Computed values

Calculations on RbNaZnF6 [P312] with optPBE-vdW (remark: doubtful: a missing or small moment may come from starting with too little spin, or none) yield a formation energy from the elements of -2.1 eV/atom.
Calculations on AsFeNb [F-43m] with TASK yield a calculated VBM–CBM gap of 0.9 eV.
Calculations on Cu<sub>2</sub>IrTi [Fm-3m] with DFT (LDA) yield a V/N of 13 Å³/atom.
With DFT-PBEsol, we obtain for MnRuP4 [P2/m] a near-Fermi-level density of states (DOS, window half-width ≈ 0.2 eV) of 0.426 states/eV per atom, a spin polarisation near the Fermi level of -64.54 % and a largest local magnetic moment (spin contribution) of 0.917 Bohr magnetons.
With hybrid DFT (HSE06), we obtain for ordered Hf<sub>0.25</sub>Ti<sub>0.75</sub>GaSb [I4mm] a V/N of 20 Å³/atom.
With MS2, we obtain for CuNiYZn [R3m] a near-Fermi-level density of states (DOS, window half-width ≈ 0.2 eV) of 0.565 states/eV per atom and a Fermi-surface average of v<sub>F</sub> of 5.238 10⁵ m/s.
With hybrid DFT (HSE06), we obtain for stannite-type CdCu<sub>2</sub>SiTe<sub>4</sub> a V/N of 28 Å³/atom.
Calculations on P<sub>2</sub>Ru<sub>3</sub>Ti<sub>2</sub> [R3m] with DFT (r2SCAN) yield a calculated direct gap E<sub>g</sub>,dir of 1.046 eV.
With PET-OMat-S (machine-learned potential), we obtain for AuInNi<sub>2</sub> [P4/mmm] a formation energy from the elements of -0.1 eV/atom.
Calculations on O<sub>7</sub>Si<sub>2</sub>Y<sub>2</sub> [P2<sub>1</sub>/m] with hybrid DFT (HSE06) yield a calculated VBM–CBM gap of 7.1 eV.
Calculations on Pd3MgCu2 [P-3m1] with r²SCAN+D3(BJ) yield a formation energy from the elements of -0.2 eV/atom.
With DFT-PBEsol, we obtain for Rb2TlI3 [Immm] (-0.75% biaxial strain in the (001) plane) (remark: without LO-TO splitting) a highest phonon wavenumber at q = 0 (without LO–TO splitting) of 94 cm⁻¹.
Calculations on AlCuO<sub>2</sub> [C2/m] with DFT (r2SCAN) yield a V/N of 10 Å³/atom. Experiment gives AlCuO2 (R-3m) a volume of 10.04 Å³/atom (diffraction).
Calculations on CrO<sub>2</sub>Sn [P6<sub>3</sub>/mmc] (biaxially strained by +0.75% in the (11-20) plane) with hybrid DFT (HSE06) yield a calculated VBM–CBM gap of 0.0 eV.
With hybrid DFT (HSE06), we obtain for wurtzite GaN a calculated VBM–CBM gap of 3.2 eV. Measurements on it find a band gap of 3.4 eV (2H).
Calculations on NaAuC2 [C2/m] with hybrid DFT (HSE06) yield a calculated VBM–CBM gap of 1.8 eV.
Calculations on Li<sub>7</sub>O<sub>6</sub>Ta [R3] (biaxially strained by -1.2% in the (0001) plane) with DFT-PBEsol (remark: without LO-TO splitting) yield a highest phonon wavenumber at q = 0 (without LO–TO splitting) of 752 cm⁻¹.
With DFT-PBEsol, we obtain for AlAsO4 [P3121] a softest optical mode frequency at q = 0 (negative if unstable) of 45.91 cm⁻¹.
Calculations on Cd2SnSiP4 [I-4] with hybrid DFT (HSE06) yield a calculated direct gap E<sub>g</sub>,dir of 1.961 eV.
Calculations on AlB<sub>4</sub>N<sub>5</sub> [Imm2] (biaxially strained by +2% in the (001) plane) with TASK yield a calculated direct gap E<sub>g</sub>,dir of 4.377 eV.
With DFT-PBEsol, we obtain for BiGaO<sub>6</sub>Sr<sub>2</sub> [C2/m] (lattice fixed to that of Sr<sub>2</sub>AuBiO<sub>6</sub>) (remark: doubtful) a static dielectric constant ε<sub>0</sub> of 19.
With hybrid DFT (HSE06), we obtain for TaNbWMo [I4/mmm] (-0.5% biaxial strain in the (001) plane) a V/N of 16 Å³/atom.
Calculations on CdO [Pm-3n] with DFT-PBEsol yield a V/N of 20 Å³/atom. Measurements on CdO (Fm-3m) find a volume of 12.95 Å³/atom (diffraction).
With PET-OMat-S (machine-learned potential), we obtain for fluorite CaF<sub>2</sub> (biaxially strained by +2% in the (110) plane) a V/N of 14 Å³/atom. Experiment gives unstrained CaF2 (Fm-3m) a volume of 13.59 Å³/atom (298 K, diffraction).
With PET-OMat-S (machine-learned potential), we obtain for MoN<sub>2</sub> [P6<sub>3</sub>/mmc] (P = 5 GPa) a V/N of 9 Å³/atom.
With hybrid DFT (HSE06), we obtain for CrMoTi [Imma] a near-Fermi-level density of states (DOS, window half-width ≈ 0.4 eV) of 0.442 states/eV per atom, a G<sub>VRH</sub> of 76.19 GPa, a polycrystalline Young's modulus (Hill) of 204.8 GPa, a highest Γ-point phonon frequency of the simulation cell of 387.2 cm⁻¹, a ΔH<sub>mix</sub> relative to TiCr<sub>2</sub> (Fd-3m) and TiMo<sub>2</sub> (Fd-3m) of 27.60 meV atom⁻¹ and an isotropic Poisson ratio (VRH) of 0.344.
With r²SCAN+rVV10, we obtain for Ca<sub>3</sub>S<sub>8</sub>SnSr<sub>3</sub> [R-3m] a V/N of 26 Å³/atom.
With DFT-PBEsol, we obtain for γ-CsI<sub>3</sub>Pb [Pnma] (biaxially strained by +1% in the (001) plane, cell otherwise fixed) a softest optical mode frequency at q = 0 (negative if unstable) of 15.86 cm⁻¹.
Calculations on AlAuS<sub>2</sub> [I-42d] with MVS yield a CBM effective mass of 0.24 m0.
With hybrid DFT (HSE06), we obtain for BC<sub>3</sub>Zr<sub>3</sub> [P4/mmm] a B<sub>0</sub> of 216 GPa.
With HSE06+D3, we obtain for ordered GaTe<sub>0.5</sub>Se<sub>0.5</sub> [P-6m2] a V/N of 28 Å³/atom.
With DFT (r2SCAN), we obtain for Li<sub>3</sub>MgPt<sub>4</sub>Sc<sub>4</sub> [P-1] a V/N of 17 Å³/atom.